Computed values

formula & space group & system & functional & result & measured \\
\hline
Cs2AgGaF6 & Fm-3m & - & PBE & lattice constant a 8.971 Å; density 5.127 g/cm³; mean distance to the nearest neighbour 2.255 Å; mean distance from Cs to its 12 nearest neighbours 3.185 Å & - \\
WTiCP & P-6m2 & - & PBE & lattice constant a 3.187 Å; lattice constant c 11.43 Å & - \\
Ca2NCl (calcium nitride chloride) & P-3m1 & - & PBE & lattice constant a 3.622 Å; lattice constant c 6.899 Å; density 2.747 g/cm³; mean distance to the nearest neighbour 2.588 Å; shortest distance between two atoms 2.441 Å & - \\
As2Te3 (arsenic telluride) & C2/m & Mg-for-As substitution (Mg_As) (next to 6 Te), 1/12 substitution & PBE+D3(BJ) & lattice constant a 13.85 Å; lattice constant b 4.054 Å; lattice constant c 9.821 Å; mean distance from the doped site to its 6 nearest neighbours 2.906 Å; change in volume per atom -1.003 % & - \\
H2FeSO5 & C2/c & Cl-for-O substitution (Cl_O) (4-fold site), 1/20 substitution & LDA & lattice constant a 6.779 Å; lattice constant b 7.868 Å; lattice constant c 7.402 Å; mean distance from the doped site to its 2 nearest neighbours 1.699 Å; change in volume per atom 4.424 % & - \\
MoW & Cmmm & - & PBE & lattice constant a 3.174 Å; lattice constant b 4.485 Å; lattice constant c 13.46 Å; density 14.54 g/cm³; mean distance to the nearest neighbour 2.743 Å; shortest distance between two atoms 2.739 Å & - \\
Ba2ZnGe2O7 & P-421m & Ga substituting for Ge, 1 in 4 & r²SCAN & lattice constant a 8.418 Å; lattice constant c 5.538 Å; mean distance from the doped site to its 4 nearest neighbours 1.848 Å; change in volume per atom 0.469 % & - \\
1H-AlCaSi & - & - & PBE & lattice constant a 4.211 Å; lattice constant c 4.386 Å; density 2.345 g/cm³; mean distance to the nearest neighbour 2.712 Å; shortest distance between two atoms 2.431 Å & a = 4.196, c = 4.414 Å (hexagonal 1H, flat AlSi planes, single crystal, synchrotron x-ray and neutron diffraction) \\
Ga3As2Sb & I-4m2 & In substituting for Ga (next to 4 As), 1 in 15 & PBE & lattice constant a 4.200 Å; lattice constant c 17.91 Å; mean distance from the doped site to its 4 nearest neighbours 2.664 Å; change in volume per atom 1.317 % & - \\
InSe & R3m & - & PBE+D3(BJ) & lattice constant a 4.026 Å; lattice constant c 24.81 Å; density 5.543 g/cm³; mean distance to the nearest neighbour 2.655 Å; mean spacing of the layers 8.270 Å & a = 4.02, c = 25.05 Å (rhombohedral), density = 5.53 g/cm³ (rhombohedral) \\
Al4GeO8 & C2/m & - & r²SCAN & lattice constant a 11.71 Å; lattice constant b 2.913 Å; lattice constant c 9.145 Å & - \\
ZnMgSe2 & R-3m & Cu-for-Zn substitution (Cu_Zn), 1/7 substitution & PBE & lattice constant a 3.844 Å; lattice constant c 18.79 Å; mean distance from the doped site to its 6 nearest neighbours 2.666 Å; change in volume per atom -0.657 % & - \\
Ga3Nb2Zr3 & P63/mcm & - & PBEsol & lattice constant a 7.930 Å; lattice constant c 5.392 Å & - \\
Pd2LaSb2 & P4/nmm & K-for-La substitution (K_La), 1/6 substitution & LDA & lattice constant a 4.600 Å; lattice constant c 10.38 Å; mean distance from the doped site to its 18 nearest neighbours 3.553 Å; change in volume per atom 0.414 % & - \\
Cd4S3Te & Amm2 & - & PBE & lattice constant a 4.319 Å; lattice constant b 8.646 Å; lattice constant c 12.19 Å & - \\
SnIn7Au4 & P-43m & Mg-for-In substitution (Mg_In) (site 1 of 3), 1/14 substitution & PBE & lattice constant a 6.676 Å; mean distance from the doped site to its 4 nearest neighbours 2.835 Å; change in volume per atom -1.370 % & - \\
Mo7WN8 & Pmm2 & P-for-N substitution (P_N) (site 3 of 4), x_P = 6.25% & r²SCAN & lattice constant a 2.877 Å; lattice constant b 11.51 Å; lattice constant c 4.984 Å; mean distance from the doped site to its 6 nearest neighbours 2.308 Å; change in volume per atom 3.018 % & - \\
SnGeSTe & R3m & - & PBEsol & lattice constant a 4.105 Å; lattice constant c 20.47 Å; density 5.852 g/cm³; mean distance to the nearest neighbour 2.787 Å; shortest distance between two atoms 2.743 Å & - \\
ZnK4P2 & R-3m & Ag-for-Zn substitution (Ag_Zn), 1 in every 4, with +3% equibiaxial strain parallel to (0001) in the ordered crystal's frame & PBEsol & lattice constant a 5.745 Å; lattice constant c 25.89 Å; mean distance from the doped site to its 2 nearest neighbours 2.333 Å; change in volume per atom 0.900 % & - \\
NbSiC2 & P63mc & Ga substituting for Nb, 1 in 8 & LDA & lattice constant a 3.164 Å; lattice constant c 10.95 Å; mean distance from the doped site to its 4 nearest neighbours 2.020 Å; change in volume per atom -0.826 % & - \\
LuNiZnIn & F-43m & Cu substituting for Zn, 1 in 8 & PBEsol & lattice constant a 6.453 Å; mean distance from the doped site to its 8 nearest neighbours 2.760 Å; change in volume per atom -0.434 % & - \\
NiPd & R-3m & - & PBEsol & lattice constant a 2.652 Å; lattice constant c 12.51 Å; density 10.79 g/cm³; mean distance to the nearest neighbour 2.587 Å; shortest distance between two atoms 2.587 Å & - \\
WSeS (tungsten sulfoselenide) & P-6m2 & vanadium-for-W substitution (next to 3 S and 3 Se), x_V = 8.33% & PBE+D3(BJ) & lattice constant a 3.217 Å; lattice constant c 24.75 Å; mean distance from the doped site to its 6 nearest neighbours 2.416 Å; change in volume per atom -0.634 % & - \\
trigonal Se & P3121 & - & r2SCAN+D3(BJ) & lattice constant a 4.325 Å; lattice constant c 5.020 Å & a = 4.368, c = 4.958 Å (trigonal chain structure, x-ray diffraction) \\
SnZn4SiO8 & F-43m & - & PBE & lattice constant a 8.521 Å & - \\
rock-salt hafnium nitride & Fm-3m & - & PBE & lattice constant a 4.544 Å; density 13.63 g/cm³; mean distance to the nearest neighbour 2.272 Å; mean distance from Hf to its 6 nearest neighbours 2.272 Å & a = 4.51 Å (NaCl type, powder, 302 K, X-ray diffraction), density = 14 g/cm³ (theoretical density) \\
Zr3HfO8 & P-4m2 & - & PBE & lattice constant a 3.614 Å; lattice constant c 10.54 Å & - \\
chalcopyrite lithium indium telluride & - & Ga-for-In substitution (Ga_In), 1/8 substitution & r²SCAN & lattice constant a 6.476 Å; lattice constant c 12.55 Å; mean distance from the doped site to its 4 nearest neighbours 2.640 Å; change in volume per atom -1.293 % & - \\
Ni4GeSi3 & R3 & Fe-for-Ni substitution (Fe_Ni) (next to 1 Ge, 6 Ni and 6 Si), x_Fe = 12.5% & r²SCAN & lattice constant a 6.344 Å; lattice constant c 7.834 Å; mean distance from the doped site to its 13 nearest neighbours 2.576 Å; change in volume per atom -1.396 % & - \\
beta-molybdenum digermanide & - & Ti-for-Mo substitution (Ti_Mo), 1-in-9 doping, with +1% equibiaxial strain parallel to (001) & PBEsol & lattice constant a 3.332 Å; lattice constant c 8.182 Å; mean distance from the doped site to its 10 nearest neighbours 2.725 Å; change in volume per atom 0.400 % & - \\
In2GaAl3N6 & P31m & Ge substituting for Al, 1 in 9 & PBE & lattice constant a 5.705 Å; lattice constant c 5.393 Å; mean distance from the doped site to its 4 nearest neighbours 1.961 Å; change in volume per atom 1.263 % & - \\
L12 Pt3Mn & Pm-3m & - & PBE & lattice constant a 3.928 Å; density 17.54 g/cm³; mean distance to the nearest neighbour 2.777 Å; shortest distance between two atoms 2.777 Å & a = 3.9 Å (cP4) \\